Computed values

Task: estimate the r2SCAN result for rhombohedral Li4Mg2PbSn (#166).
Answer: calculated electronic band gap 0.00 eV

Q: What does B3LYP+SOC give for rhombohedral AgBiO2 (#166) (+1.5% biaxial strain in the (0001) plane)?
A: The calculated electronic band gap is 1.90 eV.

Task: estimate the PBEsol result for CdIn2S4 (Fmm2).
Answer: calculated electronic band gap 1.26 eV
When CdIn2S4 (Fd-3m) is measured, the band gap is 2.2 eV (single crystal, 0 K, electrical measurements).

Task: estimate the HSE06 result for trigonal Al5GaP6 (#157) (+1.6% biaxial strain in the (0001) plane).
Answer: calculated electronic band gap 2.46 eV

Task: estimate the BLYP result for Mg5HgO6 (Cmmm).
Answer: calculated electronic band gap 0.00 eV

Task: estimate the PBE result for orthorhombic MgPd3 (#65).
Answer: calculated electronic band gap 0.00 eV

Task: estimate the HSE06 result for TiO2 (P3121).
Answer: calculated electronic band gap 5.05 eV
Experiment gives TiO2 (TiO2(B)) a band gap of 3.0 eV (n-type).

Task: estimate the PBE result for tetragonal LiScCoH5 (#129) (+3% biaxial strain in the (001) plane) (remark: doubtful: the gap is so narrow that the bands may be crossed or inverted).
Answer: calculated electronic band gap 0.14 eV

Q: What does GW (G₀W₀@PBE) give for HfTiO4 (I-4m2)?
A: The calculated electronic band gap is 3.95 eV.
Experiment gives HfTiO4 (orthorhombic, Pbcn) an optical gap of 3.42 eV (film, annealed, indirect allowed transition, XPS Hf:Ti 0.38:0.62, optical absorption).

Task: estimate the HSE06@PBE result for tetragonal Ca2SrSnF8 (#99).
Answer: calculated electronic band gap 4.88 eV

Q: What does r2SCAN give for monoclinic ordered Sc0.5Al0.5N (#12)?
A: The calculated electronic band gap is 0.94 eV.

Task: estimate the GW (G₀W₀@LDA) result for ScHF2 (P4/mmm).
Answer: calculated electronic band gap 6.81 eV

Task: estimate the PBE result for AgLi3 (P63/mmc).
Answer: calculated electronic band gap 0.00 eV

Q: What does GW (G₀W₀@PBEsol) give for cubic Al3BN4 (#215) (+3.6% biaxial strain in the (001) plane, other dimensions held)?
A: The calculated electronic band gap is 4.38 eV.

Q: What does r2SCAN+SOC give for orthorhombic AgCu5Al6 (#47)?
A: The calculated electronic band gap is 0.00 eV.

Q: What does PBEsol give for SnGe2O6 (C222)?
A: The calculated electronic band gap is 2.55 eV.